NiCu₂SiO₅ [No. 1]
functional: r²SCAN+U
volume per atom: 11 Å^3/atom

barium tantalum oxide Ba₅Ta₂O₁₀ [No. 36]
functional: r²SCANh, of the electrons alone, at long wavelengths
refractive index anisotropy (Δn): 0.053
refractive index (RI): 1.945

hafnium copper silicide HfCuSi₂ [No. 129]
functional: the Boltzmann equation for a metal (on r²SCAN's electron-phonon coupling, with PBEsol's spin-orbit correction)
electron MFP at 300 K (r²SCAN, incl. SOC correction if any): 8.1 nm
intrinsic (phonon-limited) resistivity ρ at 300 K: 20.76 uOhm cm
line resistivity at 8 nm linewidth and 300 K (square cross-section, r2SCAN with any spin-orbit coupling correction): 35.0 uOhm cm
Drude momentum relaxation time of electrons at 300 K in r2SCAN, with any spin-orbit coupling correction included: 11.7 fs
resistivity anisotropy ρ_max/ρ_min (r2SCAN, with any spin-orbit correction): 1.79
lowest principal value of ρ_e-ph at 300 K from r2SCAN with any correction for spin-orbit interaction: 17.70 uOhm cm

γ-FeO₂H [No. 63]
functional: r²SCAN+U
formation energy from the elements: -1.4 eV/atom
measured: formation enthalpy -549.6 kJ/mol, or -1.424 eV/atom (powder, 298.15 K, acid-solution calorimetry)

copper beryllium tin telluride Cu₂BeSnTe₄ [No. 82]
functional: HSE06 hybrid DFT
formation energy from the elements: -0.3 eV/atom

potassium aluminum telluride KAlTe₂ [No. 140]
functional: G₀W₀@r²SCAN (with r²SCAN's spin-orbit coupling added)
theoretical lowest direct energy gap at the G0W0 level including spin–orbit interaction: 3.13 eV
theoretical E_g,dir − E_g (G0W0+SOC): 0.20 eV

lead gallium oxide PbGa₂O₅ [No. 63]
functional: r²SCANh
ε(0): 43

KSnSb [P63mc]
functional: HSE06 hybrid DFT
theoretical minimum direct band gap: 0.79 eV
mass per unit volume: 4.20 g/cm³
decomposition energy ΔE_d (compound minus competing phases): -37 meV/atom

TiMoN2 [P-6m2]
functional: HSE06 hybrid DFT
remark: the magnetic order is undecided
magnetic moment per atom: 0.1 μB per atom

potassium gold selenide KAuSe₂ [No. 127]
functional: derived from AMSET without the carriers' screening of phonons (r²SCAN's bands fitted to HSE06's, with spin-orbit coupling), and from the phonons' Boltzmann equation (r²SCAN+rVV10)
maximum p-type thermoelectric figure of merit at 600 K (κ_L scaled from 300 K): 0.264

HgGa4As4Se [R3m]
functional: Boltzmann equation in r²SCAN
Wigner coherence term as a fraction of the total lattice thermal conductivity at 300 K (r2SCAN, Boltzmann transport): 3.23 %
max-to-min anisotropy ratio of the phonon thermal conductivity at 300 K from r²SCAN BTE calculations: 5.14
minimum principal component of κ_ph(300 K) from the BTE at the r²SCAN level: 1.07 W/(m·K)
r2SCAN BTE mode-averaged phonon linewidth normalized by frequency at 300 K: 2.63 %
r2SCAN direction-averaged lattice thermal conductivity κ_L at 300 K: 4.04 W/(m·K)

nickel silicide Ni₇Si₃ [No. 12]
functional: r2SCAN meta-GGA
mass per unit volume: 7.76 g/cm³
decomposition energy ΔE_d (compound minus competing phases): 32 meV/atom
crystal binding energy relative to isolated atoms: 5.12 eV/atom
DOS at the Fermi level: 0.52 per eV per atom

Y-Pt-Al compound YPt₅Al₂ [No. 139]
functional: r2SCAN meta-GGA
mass per unit volume: 14.70 g/cm³
decomposition energy ΔE_d (compound minus competing phases): -43 meV/atom
crystal binding energy relative to isolated atoms: 6.10 eV/atom
DOS at the Fermi level: 0.19 per eV per atom

molybdenum telluride Mo₃Te₄ [No. 148]
functional: r2SCAN meta-GGA
formation energy from the elements: -0.3 eV/atom

arsenopyrite-type RuSbTe
functional: r2SCAN meta-GGA
lattice contribution to the thermal conductivity along a at 300 K (Boltzmann transport, r2SCAN functional): 17.50 W/(m·K)
BTE-calculated b-direction phonon thermal conductivity κ_ph at 300 K in r2SCAN: 17.89 W/(m·K)
κ_L along c at 300 K (r2SCAN-BTE): 18.05 W/(m·K)
phonon mean-free-path at a normalised accumulated thermal conductivity of 0.5 at 300 K (Peierls–Boltzmann equation, r²SCAN): 87.3 nm
isotropic average of the lattice thermal conductivity tensor at 300 K without isotopic disorder (phonon Boltzmann equation, r2SCAN meta-GGA): 18.59 W/(m·K)
r2SCAN BTE 4ph share of heat-carrying phonon scattering at T = 300 K: 3.1 %

copper hafnium telluride Cu₄HfTe₄ [No. 121]
functional: HSE06 hybrid DFT
theoretical minimum direct band gap: 2.29 eV

barium zinc fluoride Ba₂Zn₃F₁₀ [No. 12], (101̄) slab
functional: r²SCAN+rVV10
E_surf: 0.7 J/m2

InGeSe [No. 166]
functional: r²SCAN+rVV10
magnetic moment per atom: 0.0 μB per atom

zirconium platinum silicide Zr₂PtSi₂ [No. 71]
functional: r2SCAN meta-GGA
G-modulus: 104 GPa
elastic modulus (E): 260 GPa

Ti2Ta3Mo4 [P-3m1]
functional: r2SCAN meta-GGA
volume per atom: 16 Å^3/atom

rhodium tungsten oxide Rh₂WO₆ [No. 136], temperature: 300
functional: HSE06 hybrid DFT
largest eigenvalue of the κ_l tensor at 300 K (HSE06 + BTE): 22.52 W/(m·K)
mean phonon thermal conductivity κ_ph at 300 K for isotopically pure material (Boltzmann transport, HSE06): 20.56 W/(m·K)
τ_4ph⁻¹/τ_tot⁻¹ for heat-carrying phonons at T = 300 K (HSE06, Boltzmann equation): 4.6 %
mean free path above which phonons carry half of the heat at 300 K (Boltzmann transport, HSE06): 72.1 nm
phonon thermal conductivity along a at 300 K from the BTE with HSE06 force constants: 22.52 W/(m·K)
lattice thermal conductivity κ_b at 300 K from HSE06 BTE calculations: 22.52 W/(m·K)

μ-Fe₆Nb₇
functional: r2SCAN meta-GGA
magnetic moment per atom: 0.0 μB per atom

Li-Co-Ga compound Li₂CoGa₈ [No. 123]
functional: r2SCAN meta-GGA
formation energy from the elements: -0.2 eV/atom

neodymium neptunium oxide Nd₆NpO₁₂ [No. 148]
functional: r2SCAN meta-GGA
phonon mean-free-path at a normalised accumulated thermal conductivity of 0.5 at 300 K (Peierls–Boltzmann equation, r²SCAN): 47.9 nm
r2SCAN BTE 4ph share of heat-carrying phonon scattering at T = 300 K: 6.0 %